Na<sub>3</sub>Sm<sub>2</sub>(BO<sub>3</sub>)<sub>3</sub> [Ama2]
functional: r²SCAN
heat of formation: -2.88 eV/atom

rock-salt ScAs
functional: r2SCAN+rVV10
magnetic moment: 0.00 μB/atom

ThO(CO<sub>3</sub>) [Amm2]
functional: r²SCAN
ε<sub>∞</sub>: 3.86

LaYO<sub>2</sub>Se [P3m1]
functional: r²SCAN
heat of formation: -3.38 eV/atom

TlPd<sub>2</sub>S<sub>3</sub> (thallium palladium sulfide) [R-3m]
functional: r2SCAN, of the electrons alone, at long wavelengths
Δn: 0.516
RI: 3.670

Li<sub>2</sub>BeH<sub>4</sub> (lithium beryllium hydride) [Fd-3m]
functional: HSE06
theoretical band gap: 5.01 eV

antifluorite Mg<sub>2</sub>Ge [Fm-3m]
functional: r2SCAN with independent particles and G0W0's gap
independent-particle electronic dielectric constant: 12.55
polarization anisotropy of the absorption onset: 0.00 eV
observed: electronic permittivity = 13.9

Rb<sub>3</sub>Cu<sub>3</sub>P<sub>2</sub> (rubidium copper phosphide) [R-3m]
functional: r2SCAN+rVV10
magnetic moment: 0.00 μB/atom

PbZnF<sub>6</sub> (lead zinc fluoride) [R-3]
functional: DD-r2SCANH with spin-orbit coupling
theoretical band gap: 6.55 eV

Na<sub>2</sub>Ca<sub>3</sub>AgAs<sub>3</sub> (sodium calcium silver arsenide) [Amm2]
functional: HSE06
theoretical band gap: 1.15 eV

MgIn2Te4 [P-42m]
functional: rev-vdW-DF2
theoretical minimum direct energy gap: 0.72 eV

SbBr<sub>3</sub> [R-3c]
functional: r2SCAN+rVV10
theoretical minimum direct energy gap: 1.17 eV

LaCdAsO [P4/nmm]
functional: r2SCAN with independent particles and r2SCAN's gap
independent-particle electronic dielectric constant: 9.78
polarization anisotropy of the absorption onset: 0.60 eV

Li<sub>2</sub>Tl<sub>2</sub>SiO<sub>4</sub> [C2], gap: G0W0, wavelength: 589, thickness: 500
functional: r2SCAN with independent particles and G0W0's gap, where absorption reaches 1 per μm
remark: by direct transitions alone, 0.42 eV above the indirect gap
threshold energy hν for an absorption coefficient of 1 per micron: 4.97 eV

Dy(OH)<sub>2</sub>Cl [P2<sub>1</sub>/m]
functional: rev-vdW-DF2
volume: 11.7 Å³ per atom
observed: volume = 11.88 Å³/atom (140 K, diffraction)

Ca<sub>2</sub>PbMoO<sub>6</sub> (calcium lead molybdenum oxide) [R3]
functional: r²SCAN
heat of formation: -2.50 eV/atom

NaMnSb (sodium manganese antimonide) [Cmcm]
functional: r2SCAN+rVV10
volume: 23.9 Å³ per atom

LiFeSe<sub>2</sub> (lithium iron selenide) [I-42d]
functional: r2SCAN+rVV10
magnetic moment: 0.00 μB/atom

PbBr<sub>2</sub>Cl<sub>2</sub> [C2/m]
functional: DD-RSH-CAM with spin-orbit coupling
theoretical difference between the lowest direct and fundamental band gaps (E<sub>dir</sub> − E<sub>g</sub>) in DD-RSH-CAM: 0.16 eV

intermetallic Zr<sub>2</sub>NbIn [P4/mmm]
functional: PBEsol
Allen–Dynes logarithmic average frequency: 12.2 meV
clean-limit London penetration depth: 60 nm
coherence length ξ of the defect-free superconductor: 71 nm
superconducting gap variation over the Fermi surface: 41 %
twice the first moment of the Eliashberg function α²F(ω): 160 meV²

C3HSe [P-1]
functional: r2SCAN+D4
theoretical band gap: 0.28 eV

Ba<sub>4</sub>P<sub>2</sub>Te [I-42d], temperature: 300
functional: Boltzmann equation in PET-MAD, on a structure that the potential relaxed and DFT didn't
Tr(κ<sub>L</sub>)/3 at 300 K (BTE, ML interatomic potential): 1.10 W m⁻¹ K⁻¹
maximum directional lattice thermal conductivity κ<sub>lat</sub> at T = 300 K (BTE with MLIP force constants): 1.11 W m⁻¹ K⁻¹
lowest directional lattice thermal conductivity at 300 K from the Boltzmann transport equation with a machine-learning interatomic potential: 1.10 W m⁻¹ K⁻¹
ratio of largest to smallest principal lattice thermal conductivity at 300 K from the phonon Boltzmann equation with a machine-learnt potential: 1.01
average lattice thermal conductivity without isotope scattering at 300 K from the Boltzmann transport equation with a machine-learned interatomic potential: 1.11 W m⁻¹ K⁻¹
average phonon broadening relative to mode frequency at 300 K from the BTE with a machine-learning force field: 2.7 %

K<sub>2</sub>PbF<sub>6</sub> (potassium lead fluoride) [P31c]
functional: r²SCAN
theoretical band gap: 4.21 eV

SrTiN<sub>2</sub> (strontium titanium nitride) [P4/nmm]
functional: r²SCAN
ρ: 4.68 g cm⁻³
energy above the convex hull of competing phases: -136 meV per atom
E<sub>coh</sub> per atom: 5.62 eV/atom